1. TiFe₂PbO₆ in R3, biaxial ε_∥ = +0.5%, (0001) plane: PBE+U magnetic moment 0.00 Bohr magnetons per atom
2. Sb2MnFeO6 in R3: SCAN (remark: not the ground state) density of states N(E) averaged over approximately E_F ± 0.2 eV 0.406 states/eV per atom, spin polarization near the Fermi level -32.12 %, largest local magnetic moment (spin contribution) 3.816 μ_B
3. RbZr2PCl6 in P4/mmm: PBEsol a-axis length 4.960 Å, lattice parameter c 10.06 Å, calculated density 3.433 g cm⁻³, average nearest-neighbour interatomic distance 2.675 Å
4. SnTiSr₂O₆ in Fm-3m: PBE (remark: doubtful) electron band mass 3.25 m_0
5. manganese telluride (MnTe) in Cmcm, +2.4% axial strain in the [010] direction: MACE-MPA-0 (machine-learned potential) (remark: doubtful: it relaxed to a cell whose proportions differ from the given one's by over 8%) energy difference ΔE with respect to the unstrained lattice 1.834 meV/atom, stress along the uniaxial loading direction (positive for tension) 1.013 GPa
6. wurtzite gallium nitride in P6₃mc, -1% axial strain in the [0001] direction: GW (G0W0@PBE) computed E_g^dir 3.155 eV [expt.: unstrained GaN (P63mc): band gap 3.39 eV (300 K)]
7. Zn₂Na₂CSe in P4mm, under uniaxial strain of +2.4% in the [001] direction, other dimensions fixed: RPBE+D3 harmonic mean of the directional hole effective masses 0.815 m_0
8. Li7AgO4 in P-43m, on the lattice of NaLi7O4: PBE harmonic mean of the directional hole effective masses 1.822 m_0
9. indium monosulfide (InS) in P6₃/mmc: HSE06 computed E_g^dir 1.500 eV [expt.: InS (orthorhombic, Pnnm): smallest direct gap 2.58 eV (single crystal, 10 K, optical absorption)]
10. willemite-II silicon nitride, external pressure of 2 GPa: GFN1-xTB (tight binding) computed electronic band gap 4.63 eV [expt.: Si3N4 (amorphous) at ambient pressure: band gap 5.0 eV (approximate value)]
11. Al₂GaSb₃ in P3m1: PBE+D3 (remark: without LO-TO splitting) highest Γ-point phonon frequency 323 cm^-1
12. Zn₂Ni₇CoLa₂ in P-6m2, biaxial ε_∥ = +2%, (0001) plane: PET-OMat-S (machine-learned potential) energy difference ΔE with respect to the unstrained lattice 7.675 meV/atom, mean in-plane stress (negative in compression) 3.973 GPa
13. Mg₄SSeTe₂ in P-42m, biaxial ε_∥ = +0.5%, (001) plane: HSE06@PBE computed E_g^dir 2.652 eV
14. AlGaMo₆ in Pm-3: PBE (remark: doubtful: it includes the strain energy of another functional's geometry) formation energy from the elements -0.17 eV per atom
15. wurtzite aluminum nitride: PBEsol frequency of the lowest Γ-point optical mode (negative values denote imaginary frequencies) 234.9 cm^-1
16. SrLi₄S₂Br₂ in P4/mmm: SevenNet-0+D3(BJ) (machine-learned potential) (remark: without LO-TO splitting) highest Γ-point phonon frequency 454 cm^-1